crystal; space group; system; method; remark; result; expt.
Ca1 O4 Sr1 Ti1; #107; -; DFT (LDA); -; m_h* (harmonic average over directions) 1.408 mₑ; -
Sn4SiGeP8; Pm; -; PET-OMAD-S (machine-learned potential); -; volume per atom 25 Å³/atom; -
Ni1 Pd1; #166; -2% equibiaxial strain in (0001); MACE-MPA-0 (machine-learned potential); -; volume per atom 13 Å³/atom; -
Co1 Ni1 Ru1 Ta1; #216; -; DFT (LDA); doubtful: it includes the strain energy of another functional's geometry; formation energy 0.0 eV/atom; -
ordered Ga0.4Al0.6P; #5; keeping the Ga2Al3As5 lattice; DFT-r2SCAN; -; calculated minimum direct energy gap 2.281 eV; -
ordered In0.5Al0.5P; #156; +0.5% equibiaxial strain in (0001); GFN1-xTB (tight binding); -; "strain energy 0.370 meV/atom; average of the two in-plane principal stresses (tension taken as positive) 0.630 GPa"; -
Ge2 S3 Se5 Sn2; -; sheet, +2.4% in-plane biaxial strain; DFT-PBE; doubtful; ionisation energy 6.1 eV; -
Ga1 Sb1; -; -; PET-OMat-S (machine-learned potential); -; "Voigt–Reuss–Hill shear modulus 30.32 GPa; polycrystalline Young's modulus (Hill) 74.48 GPa; elastic stiffness coefficient c11 74.48 GPa; elastic stiffness coefficient c12 31.29 GPa; elastic stiffness coefficient c44 38.05 GPa; Voigt-Reuss-Hill Poisson ratio ν_VRH 0.228"; shear modulus 34.2 GPa (isotropic average of measured elastic constants), Young's modulus 76 GPa (cubic, 298 K), C11 88.34 GPa (single crystal, 300 K), C12 40.37 GPa (zincblende, single crystal, 298 K), C44 43.3 GPa (cubic, 298 K), Poisson's ratio 0.3 (sphalerite)
Cd1 Te1; -; -; DFT-r2SCAN; -; compression modulus 40 GPa; bulk modulus 42 GPa (zincblende)
Ge2 Pd1 Pt3 Si2; #6; under biaxial strain of +3% in the (001) plane, other dimensions fixed; r2SCAN+rVV10; -; DOS near E_F (about ±0.2 eV) 0.239 states/eV per atom; -
Cu1 S3 Ta1; #62; under biaxial strain of +1.5% in the (001) plane, other dimensions fixed; MACE-MPA-0 (machine-learned potential); -; "strain energy 3.122 meV/atom; average of the two in-plane principal stresses (tension taken as positive) 1.565 GPa"; -
rock-salt ZnO; Fm-3m; +1.6% biaxial strain in the (001) plane; GW (G₀W₀@LDA); -; calculated minimum direct energy gap 3.620 eV; unstrained ZnO (P63mc): band gap 3.37 eV (300 K)
H7 Re1 Sr3; #194; +3% [0001] uniaxial strain; GLLB-SC; -; calculated minimum direct energy gap 2.520 eV; -
Nb2 O5; #59; -; DFT-PBEsol; -; calculated minimum direct energy gap 3.062 eV; Nb2 O5 (orthorhombic, Pbam): band gap 3.5 eV
Ca1 F4 Pb1; #166; +1% equibiaxial strain in (0001); DFT-PBEsol; -; "minimum optical phonon frequency ω_min at the Γ point (imaginary modes negative) 85.03 1/cm; ε_∞ (isotropic average) 2.885; static refractive index n(0) averaged over directions 1.698; double refraction (n_e − n_o) -0.003"; -
Ag1 W1; #65; external pressure of 2.5 GPa; rVV10; -; "DOS near E_F (about ±0.2 eV) 0.697 states/eV per atom; mean carrier speed at the Fermi energy 5.676 10⁵ m/s"; -
Cd3 F8 Sr1; #221; external pressure of 4 GPa; DFT-PBEsol; without LO-TO splitting; ω_max(Γ) 407 1/cm; -
Ga1 H1 Pb1 Sn1; #156; -; DFT (LDA); -; volume per atom 20 Å³/atom; -
In2 Mg2 O5; #194; +1% equibiaxial strain in (11-20); DFT-PBE; -; volume per atom 14 Å³/atom; -
Ag1 Co1 Ga1; #156; ferromagnetic (10-10) sheets with alternating magnetization; vdW-DF-cx; -; volume per atom 14 Å³/atom; -
ordered CdS0.5Se0.5; #24; +1% equibiaxial strain in (001); DFT-r2SCAN; -; "m_h* (harmonic average over directions) 0.293 mₑ; strain energy 0.617 meV/atom; average of the two in-plane principal stresses (tension taken as positive) 0.422 GPa"; -
rock-salt ScSb; -; +2% [001] uniaxial strain; SevenNet-0 (machine-learned potential); without LO-TO splitting; ω_max(Γ) 139 1/cm; -
SnSiO4; Cmmm; -; r2SCAN+rVV10; -; volume per atom 10 Å³/atom; -
smithsonite (ZnCO3); R-3c; -; DFT (LDA); -; calculated minimum direct energy gap 4.584 eV; -